{"compound": "F2 Fr1 K1", "space_group": "R-3m, #166", "method": "r²SCAN", "heat of formation [eV atom⁻¹]": -2.81}
{"compound": "PbTi4O9", "space_group": "C2", "system": "on the lattice of PbGe4O9", "method": "r²SCAN", "lowest zone-center optical phonon frequency (negative if imaginary) [cm⁻¹]": -31.19}
{"compound": "Al2 Fe1 Mn1", "space_group": "P4/mmm, #123", "system": "+1% biaxial strain in the (100) plane", "method": "HSE", "net magnetization [μB/atom]": 1.47, "experiment": "unstrained Al2 Fe1 Mn1 (alloy, Pm-3m): saturation moment per atom = 0.4725 μB (5 K, vibrating sample magnetometry)"}
{"compound": "B1 In3 N2 P1 Sb1", "space_group": "Cm, #8", "method": "LDA", "heat of formation [eV atom⁻¹]": 0.00}
{"compound": "nickel(II) orthosilicate", "space_group": "Fd-3m, #227", "system": "+1.6% biaxial strain in the (110) plane, other dimensions held", "method": "GGA-PBEsol", "lowest zone-center optical phonon frequency (negative if imaginary) [cm⁻¹]": 151.1}
{"compound": "Fe3Co4Ge", "space_group": "P4/mmm", "system": "at 4 GPa", "method": "r²SCAN", "lowest zone-center optical phonon frequency (negative if imaginary) [cm⁻¹]": 163.0}
{"compound": "δ-AuSn", "space_group": "P63/mmc, #194", "system": "+1% uniaxial strain along [11-20], other dimensions held", "method": "LAK", "theoretical energy gap [eV]": 0.00, "experiment": "unstrained AuSn (B8_1, P63/mmc): band gap = 0 eV (a metal, no gap)"}
{"compound": "Ag2 Cd2 In2 Se5 Te1", "space_group": "P1, #1", "method": "HSE", "theoretical minimum direct energy gap [eV]": 0.764}